Formula; Symmetry; Case; Theory; Remark; Result; experimental value
Cu4SrAs2; R-3m, No. 166; -; r2SCAN; -; magnetic moment per atom 0.00 Bohr magnetons per atom; -
Heusler Ni2HfAl; Fm-3m; (110) surface, no spin; r2SCAN; -; E_surf 1.90 J m⁻²; -
ZrBiO4; P-1, No. 2; -; G0W0 with spin-orbit coupling; -; calculated band gap 2.34 eV; -
Ag2GeSeS2; Cmc2_1, No. 36; Ta_Ag center; r²SCAN, against HSE06's band edges; -; "position of the defect's donor level below E_CBM 0.64 eV; defect acceptor level above the valence band edge 1.40 eV; ionization energy of the deepest defect level, measured from the nearer band edge 0.73 eV"; -
Ta15NiZn8N32; C2, No. 5; (010) facet, no spin; r2SCAN; -; E_surf 1.27 J m⁻²; -
Ti3Pb2O8; C2/m, No. 12; -; r²SCAN+U; -; "D_calc 6.28 g cm⁻³; ΔE vs. competing phases 22 meV atom⁻¹"; -
CaZn2P2; P-3m1; -; r²SCAN+rVV10; -; atomic volume 18.8 A^3/atom; volume = 19.31 Å³/atom (diffraction)
MgAs2O6; P-31m; -; HSE06; -; "calculated min. direct gap 5.62 eV; D_calc 5.02 g cm⁻³; ΔE vs. competing phases -38 meV atom⁻¹"; -
Rh3Bi2S2; C2/m; -; r²SCAN+rVV10; with spin-orbit coupling; ΔE vs. competing phases 33 meV atom⁻¹; -
C4O2N10; P2_12_12_1, No. 19; -; r²SCAN+rVV10; -; "hole polaron level above the VBM 0.35 eV; E_ST (hole) 0.133 eV"; -
V5Si4; Pnma; (011) surface; r2SCAN; -; E_surf 2.10 J m⁻²; -
Bi16Al31NiSb16; C2, No. 5; -; r²SCAN+rVV10; -; magnetic moment per atom 0.00 Bohr magnetons per atom; -
Sn2Cu2La; P4/nmm, No. 129; (001) facet; r2SCAN; on the La side of (001), next to La, at a higher saddle than the lowest, with the bond at 1.81 Å; CO2 dissociation TS energy (r2SCAN) -0.78 eV; -
In2BaSe4; P4/nbm, No. 125; -; r²SCAN+rVV10; -; calculated band gap 2.01 eV; In2BaSe4 (Fddd): band gap = 2.62 eV (single crystal, 11 K, optical energy gap)
chalcopyrite InAlAs2; I-42d; -; HSE06; -; calculated band gap 1.57 eV; -
Ag2Cd3Cl8; C2/m; -; r²SCAN+rVV10; -; bulk modulus K 34 GPa; -